WMoSe2Te2 (P3m1), +6.75% shear deformation between [11-20] and [0001] by HSE06@PBE -> computed band gap 0.96 eV
NbWS2Se2, isolated sheet, in-plane strain: +3%, biaxial by revPBE -> computed band gap 0.00 eV
In3GaSe4 (P3m1) by PBE0@PBE -> computed band gap 1.67 eV
Cd5HgTe6 (C2/m), at 2 GPa by LAK -> computed band gap 0.00 eV
ferroelectric LiTaO3 (R3c) by LDA -> computed band gap 3.79 eV; vs measured: band gap = 4.6 eV
Ge2SbScTe5 (P3m1) by SCAN -> computed band gap 0.35 eV
CdZnNb2S7 (C2) by PBE0@PBE -> computed band gap 2.28 eV
Ba2SrTi3O9 (barium strontium titanium oxide) (Cmmm), +2.4% uniaxial deformation along [100], cell otherwise fixed by r2SCAN -> computed band gap 2.08 eV
SnSi3C2Ge2 (P3m1) by optB88-vdW -> computed band gap 0.00 eV
YScAl2O6 (yttrium scandium aluminum oxide) (P-3m1), (10-10) biaxial strain, ε = -1.2% by HSE06 -> computed band gap 5.72 eV
ilmenite-type LiAsO3 (R-3), -0.8% biaxial strain in the (0001) plane by GW (G0W0 from PBE) -> computed band gap 6.32 eV
In2GeSiO7 (Cm), (100)-plane biaxial strain: +1.5%, cell clamped out of plane by HSE06@PBE -> computed band gap 3.68 eV
AuO2 (gold oxide) (R-3m) by r2SCAN -> computed band gap 0.00 eV
WTiO4 (tungsten titanium oxide) (Cmmm), (010) biaxial strain, ε = -1% by LDA -> computed band gap 0.00 eV
BiNiO3 (bismuth nickel oxide) (R3c) by r2SCAN -> computed band gap 0.00 eV; vs measured: BiNiO3 (triclinic distorted perovskite, P-1): band gap = 1.1 eV (powder, soft X-ray emission and absorption)
Yb2SO (P4/mmm), (001) biaxial strain, ε = +2% by PBEsol (remark: 4f levels left out) -> computed band gap 1.97 eV